Computed values

Rb2AgTaSe4 (Fddd) was studied in HSE06 hybrid DFT, where its calculated band gap equals 2.95 eV.
CaHf2O2N2 (R-3m) was studied in HSE06 hybrid DFT, where its calculated band gap equals 3.75 eV.
Within r2SCAN meta-GGA, VGe (P2_13) is found to have a calculated band gap of 0.00 eV.
Within DD-RSH-CAM, CaMg2P2 (P-3m1) is found to have a calculated band gap of 2.35 eV.
Within HSE06 hybrid DFT, TlW3Re3Se8 (R3) is found to have a calculated band gap of 1.60 eV.
ZrO2 (zirconium(IV) oxide) (Pca2_1) (start: r²SCAN) was studied in GW (G0W0 from r²SCAN), where its calculated band gap equals 5.82 eV. Experimentally, ZrO2 (phase not stated) has a band gap of 5.8 eV.
CaCd2P2 (P-3m1) was studied in an optimally tuned hybrid with spin-orbit coupling, where its calculated band gap equals 1.54 eV. As measured, it has a band gap of 1.58 eV (powder, photoluminescence).
MgSiN2 (magnesium silicon nitride) (Pmc2_1) was studied in TASK, where its calculated band gap equals 4.90 eV. When MgSiN2 (wurtzite-type superstructure, orthorhombic, Pna21) is measured, the band gap is 5.6 eV (powder, X-ray absorption and emission spectroscopy).
Within rev-vdW-DF2, In4Ta4MoSe10 (R3m) is found to have a calculated band gap of 0.00 eV.
InGaMoO6 (P321) was studied in HSE06 hybrid DFT, where its calculated band gap equals 3.39 eV.
BeSiP2 (Pca2_1) was studied in HSE06 hybrid DFT, where its calculated band gap equals 1.98 eV.
Within HSE06 hybrid DFT, Li2Ca(O2)2 (C2/m) is found to have a calculated band gap of 4.19 eV.
Within HSE06 hybrid DFT, NaNbSiO5 (Pna2_1) is found to have a calculated band gap of 5.14 eV.
Within GGA-PBEsol, RuBe4Al (F-43m) is found to have a calculated band gap of 0.00 eV.
Within r2SCAN meta-GGA, SrLu3AlSiO9 (P2_1/c) is found to have a calculated band gap of 4.71 eV.
Within HSE06 hybrid DFT, MgInAlTe4 (I-4) is found to have a calculated band gap of 2.18 eV.
AgMg2InTe4 (I-42m) was studied in DD-r²SCANH with spin-orbit coupling, where its calculated band gap equals 2.20 eV.
Within r²SCAN+rVV10, Sr3Hf2S7 (Pnma) (no spin) is found to have a calculated band gap of 1.96 eV.
Within HSE06 hybrid DFT, Chevrel-phase UMo6S8 is found to have a calculated band gap of 1.00 eV.
Zr4B6S (P6_3/mmc) was studied in GGA-PBEsol, where its calculated band gap equals 0.00 eV.
Within HSE06 hybrid DFT, Ca3SnTe4 (R-3m) is found to have a calculated band gap of 1.86 eV.
Within DD-r²SCANH with spin-orbit coupling, chalcopyrite zinc germanium diarsenide is found to have a calculated band gap of 0.86 eV. When it is measured, the band gap is 1.15 eV.
ordered CdSe1.5S0.5 (Cm) was studied in HSE06 hybrid DFT, where its calculated band gap equals 1.86 eV.
Within HSE06 hybrid DFT, PbSe4 (P212121) is found to have a calculated band gap of 1.49 eV.
AuSi2Sb3 (Cc) was studied in HSE06 hybrid DFT, where its calculated band gap equals 0.00 eV.
Within HSE06 hybrid DFT, Tl2InGaTe4 (C2/c) is found to have a calculated band gap of 1.08 eV. As measured, Tl2InGaTe4 (alloy, I4/mcm) has a band gap of 0.88 eV (photocurrent spectrum).
TiSn3O8 (Immm) was studied in HSE06 hybrid DFT, where its calculated band gap equals 3.83 eV.
Within r²SCAN+rVV10, WO3 (tungstia) (P4/nmm) is found to have a calculated band gap of 0.93 eV. Experimentally, WO3 (phase not stated) has a band gap of 2.7 eV (indirect, approximate).
TbAl (Pm-3m) was studied in r2SCAN meta-GGA (remark: 4f levels left out), where its calculated band gap equals 0.00 eV.
LiGaB2O5 (Ima2) was studied in TASK, where its calculated band gap equals 6.86 eV.
Na2LiCl2 (P-3m1) was studied in r²SCAN+rVV10, where its calculated band gap equals 0.00 eV.
Within HSE06 hybrid DFT, Li9O4 (P-31m) is found to have a calculated band gap of 3.30 eV.